{"formula": "cubic AuZnAl", "sg": "F-43m", "xc": "DFT (PBE)", "density of electronic states g(E) within roughly 0.2 eV on either side of the Fermi level [states/eV per atom]": 0.348, "average electron speed at the Fermi level [10⁵ m/s]": 11.78, "G_VRH [GPa]": 15.02, "VRH Young's modulus [GPa]": 42.72, "C11 [GPa]": 104.8, "C12 [GPa]": 85.20}
{"formula": "Mn7CdO12", "sg": "Im-3", "xc": "PBE+U", "maximum local spin moment [Bohr magnetons]": 4.010}
{"formula": "NiCu4", "sg": "C2/m", "case": "-0.5% biaxial strain in the (100) plane", "xc": "DFT (r2SCAN)", "density of electronic states g(E) within roughly 0.2 eV on either side of the Fermi level [states/eV per atom]": 0.409}
{"formula": "monoclinic Sn2Ge3SiN8", "sg": "Cm", "case": "uniaxially strained by +1.2% along [001]", "xc": "DFT (PBEsol)", "maximum first-shell bond length around nitrogen [Å]": 2.145, "mean transverse normal strain [%]": -0.267}
{"formula": "orthorhombic WReO6", "sg": "Cmmm", "xc": "DFT (PBE)", "calculated energy gap [eV]": 0.00}
{"formula": "K4HF3", "sg": "P4/mmm", "xc": "DFT (PBEsol)", "bulk modulus B0 [GPa]": 28}
{"formula": "Ga2AlAs3", "sg": "P3m1", "case": "+1% uniaxial strain along [11-20]", "xc": "DFT (PBEsol)", "average volume per atom [A^3/atom]": 23.1}
{"formula": "Zn2NbVO7", "sg": "Ima2", "xc": "DFT (r2SCAN)", "maximum local spin moment [Bohr magnetons]": 0.000}
{"formula": "monoclinic Mn5O8", "sg": "C2/m", "case": "+2% equibiaxial strain in (001), other strain components zero", "xc": "DFT (PBEsol)", "remark": "doubtful: this method may have relaxed the cell to another structure than the given one", "maximum local spin moment [Bohr magnetons]": 4.021, "strain energy [meV atom⁻¹]": 7.189, "avg. in-plane stress (+ = tension) [GPa]": 6.073, "experiment": "unstrained Mn5O8 (C2/m): ordered moment = 2.4 μB (for Mn, 9 K, neutron powder diffraction)"}
{"formula": "orthorhombic TiTa", "sg": "Cmmm", "xc": "SevenNet-0 (machine-learned potential)", "frequency of the lowest Γ-point optical mode (negative values denote imaginary frequencies) [cm-1]": 56.97}
{"formula": "AlGaO3", "sg": "R-3", "case": "-1.5% biaxial strain in the (0001) plane", "xc": "DFT (PBEsol)", "electron effective mass [m0]": 0.33}
{"formula": "wurtzite AlN", "sg": "P6_3mc", "case": "uniaxially strained by +3% along [11-20]", "xc": "revPBE+D3(BJ)", "harmonic mean of the directional hole effective masses [m0]": 0.624, "strain energy [meV atom⁻¹]": 8.488, "axial stress under uniaxial loading (tensile positive) [GPa]": 8.697}
{"formula": "PbZn2PAs", "sg": "P4mm", "xc": "PET-OMat-S (machine-learned potential)", "C11 [GPa]": 83.47, "C12 [GPa]": 18.51, "C13 [GPa]": 31.95, "C33 [GPa]": 73.88, "C44 [GPa]": -6.52}
{"formula": "monoclinic ZnSiO3", "sg": "Cm", "case": "+2% equibiaxial strain in (001), other strain components zero", "xc": "rigid-ion Morse (force field)", "strain energy [meV atom⁻¹]": 9.044, "avg. in-plane stress (+ = tension) [GPa]": 6.890}
{"formula": "orthorhombic PdFe2", "sg": "Immm", "xc": "DFT (PBEsol)", "density of electronic states g(E) within roughly 0.2 eV on either side of the Fermi level [states/eV per atom]": 0.930, "average electron speed at the Fermi level [10⁵ m/s]": 3.239, "spin polarization P close to the Fermi level [%]": -68.98, "maximum local spin moment [Bohr magnetons]": 2.735}
{"formula": "Sn2TiSiO8", "sg": "Cmm2", "xc": "DFT (PBEsol)", "E_form [eV per atom]": -2.31}
{"formula": "tetragonal ZrNbN2", "sg": "I4_1/amd", "xc": "PET-OMAD-S (machine-learned potential)", "remark": "without LO-TO splitting", "highest phonon wavenumber at q = 0 (without LO–TO splitting) [cm-1]": 548}
{"formula": "tetragonal Ni2Cu3", "sg": "I4/mmm", "case": "+3% strain along [110], no Poisson relaxation", "xc": "DFT (PBEsol)", "average distance from each atom to its closest neighbor [Å]": 2.478, "minimum distance from Cu to its nearest neighbors [Å]": 2.476, "maximum first-shell bond length around copper [Å]": 2.569}
{"formula": "monoclinic CdZnMo2O8", "sg": "P2", "case": "+1.6% equibiaxial strain in (100), other strain components zero", "xc": "DFT (PBEsol)", "strain energy [meV atom⁻¹]": 3.762, "avg. in-plane stress (+ = tension) [GPa]": 4.185}
{"formula": "Ca2IrCrO6", "sg": "P-1", "xc": "DFT (r2SCAN)", "total magnetic moment per atom [Bohr magnetons per atom]": 0.10}
{"formula": "SiGe", "sg": "R-3m", "case": "+2% biaxial strain in the (0001) plane, other dimensions held", "xc": "DFT (PBE)", "remark": "without LO-TO splitting", "highest phonon wavenumber at q = 0 (without LO–TO splitting) [cm-1]": 443, "experiment": "Si0.5Ge0.5 (diamond-type random alloy, Fd-3m): highest zone-centre phonon = 490 cm⁻¹ (film, 300 K, Raman scattering)"}
{"formula": "double perovskite Ca2TiSiO6", "case": "+4.5% equibiaxial strain in (001), other strain components zero", "xc": "DFT (PBEsol)", "remark": "doubtful", "harmonic mean of the directional hole effective masses [m0]": 1.132}
{"formula": "hexagonal-diamond Ge", "sg": "P6_3/mmc", "case": "uniaxially strained by +2.4% along [11-20]", "xc": "DFT (PBE)", "average volume per atom [A^3/atom]": 24.5, "experiment": "unstrained Ge (Fd-3m): volume = 22.63 Å³/atom (298 K, diffraction)"}
{"formula": "trigonal Te", "case": "uniaxially strained by +1.6% along [1-100]", "xc": "PBEsol+D3", "frequency of the lowest Γ-point optical mode (negative values denote imaginary frequencies) [cm-1]": 80.31}